Ga2TeS (R3m, no. 160); HSE06+D3(BJ); calculated direct gap Eg,dir: 1.213 eV
ZnHg2Mg2S5 (R3m, no. 160), biaxially strained by -1.5% in the (11-20) plane; DFT (PBEsol); calculated direct gap Eg,dir: 0.497 eV
pyrite-type RuS2; PBE0; calculated direct gap Eg,dir: 2.948 eV [expt.: smallest direct gap = 1.85 eV]
ZrBi2BaO6 (R-3, no. 148), P = 3 GPa; DFT (LDA); calculated direct gap Eg,dir: 2.474 eV
Zn2Sn2S3Se (Cm); B1WC; calculated direct gap Eg,dir: 2.054 eV
SnNa2TeO6 (R3, no. 146); DFT (LDA); calculated direct gap Eg,dir: 2.699 eV
stannite SnCdCu2Se4 (I-42m, no. 121), ε_[001] = +1.5%, uniaxial; HSEsol; calculated direct gap Eg,dir: 0.674 eV; strain energy per atom: 0.695 meV atom⁻¹; σ_uniaxial (tensile > 0): 0.633 GPa [expt.: unstrained SnCdCu2Se4 (I-42m): band gap = 0.98 eV]
BiCa2ScO6 (R3, no. 146), sheared by +3.38% between the [0001] and [11-20] axes; QSGW; calculated direct gap Eg,dir: 5.329 eV